When MgMnCo2 (#123) (ε_biax = -0.75% in the (001) plane) is calculated with PET-OMat-S (machine-learned potential) (remark: without LO-TO splitting), the highest phonon wavenumber at q = 0 (without LO–TO splitting) is 303 cm-1.
We ran PET-MAD-S 1.6 (machine-learned potential) on Ta2TiAlN2 (#129) and found that its G_Hill is 94.37 GPa, its isotropic Young's modulus in the Voigt–Reuss–Hill (VRH) scheme is 245.3 GPa, its elastic stiffness c11 is 368.8 GPa, its elastic stiffness c12 is 209.2 GPa, its elastic stiffness c13 is 173.2 GPa and its elastic stiffness c33 is 182.8 GPa.
When ZrPtGa (#194) is calculated with r2SCAN meta-GGA, the length of lattice vector a is 4.451 Å, the unit cell dimension c is 6.004 Å, the density is 11.48 g/cm³, the mean NN distance is 2.705 Å, the shortest Pt–neighbor distance in the first coordination shell is 2.570 Å and the longest center-to-vertex distance in the Pt coordination polyhedron is 2.570 Å.
When Hf3VCN3 (#107) is calculated with HSE06 hybrid DFT (remark: not the ground state), the calculated electronic band gap is 0.00 eV.
When Nb4VCrC2N4 (#8) (under biaxial strain of +3% in the (100) plane, other dimensions fixed) is calculated with DFT (PBEsol), the frequency of the lowest Γ-point optical mode (negative values denote imaginary frequencies) is 156.2 cm-1.
We ran DFT (PBEsol) on ZrPd2Au (I4/mmm) and found that its frequency of the lowest Γ-point optical mode (negative values denote imaginary frequencies) is 124.5 cm-1, its ρ_ph(300 K) in the ab plane is 9.133 uOhm cm, its phonon-limited resistivity along the c axis at 300 K is 10.46 uOhm cm, its total EPC strength λ is 0.160 and its average distance an electron travels between collisions at 300 K is 16.82 nm.
When LiNbO3-type ZnGeO3 (R3c) is calculated with r2SCANh (remark: doubtful: it includes the strain energy of another functional's geometry), the relative energy vs. the R-3 polymorph is 64.10 meV atom⁻¹.
Measurements on unstrained V2O5 (Pmmn) find a highest zone-centre phonon of 992 cm⁻¹ (Raman spectroscopy). We ran r2SCAN+D3(BJ) on α-V2O5 (#59) (ε_biax = -1.5% in the (100) plane) (remark: without LO-TO splitting) and found that its highest phonon wavenumber at q = 0 (without LO–TO splitting) is 1046 cm-1.
When Pb2MnO3 (Immm) is calculated with HSE06 hybrid DFT (remark: not the ground state), the cell volume per atom is 15.7 Å3/atom.
When W3Cr5 (P4/mmm) is calculated with optB88-vdW, the electronic DOS in a window of about ±0.2 eV centered on the Fermi energy is 0.644 states/eV per atom.
We ran AM05 on VAu (#65) and found that its electronic DOS in a window of about ±0.2 eV centered on the Fermi energy is 1.131 states/eV per atom and its average electron speed at the Fermi level is 2.497 10⁵ m/s.
When BaScZn4 (Pmmm) is calculated with r2SCAN meta-GGA, the electronic DOS in a window of about ±0.2 eV centered on the Fermi energy is 0.685 states/eV per atom, the G_Hill is 23.31 GPa, the isotropic Young's modulus in the Voigt–Reuss–Hill (VRH) scheme is 59.56 GPa, the ν_VRH is 0.278, the longitudinal sound velocity v_l (polycrystalline) is 3.659 km/s and the isotropic aggregate V_S is 2.030 km/s.